Calculated properties

crystal, space group, case, functional, remark, highest zone-center phonon [cm-1], measured
B8 BaO, -, -0.5% biaxial strain in the (0001) plane, DFT (PBE), without LO-TO splitting, 415, unstrained BaO (Fm-3m): highest zone-centre phonon = 146 cm⁻¹ (infrared TO mode)
RuNiCl6, -, "sheet, +1% biaxial strain in its plane", DFT (PBEsol), without LO-TO splitting, 329, -
wurtzite MgO, P63mc, -, DFT (PBE), without LO-TO splitting, 522, "MgO (rocksalt, Fm-3m): highest zone-centre phonon = 396 cm⁻¹ (single crystal, 300 K, infrared spectroscopic ellipsometry)"
open-framework Si (Si24), Cmcm, -, CHGNet 0.3.0 (machine-learned potential), without LO-TO splitting, 375, "Si (diamond, Fd-3m): highest zone-centre phonon = 521 cm⁻¹ (Raman scattering)"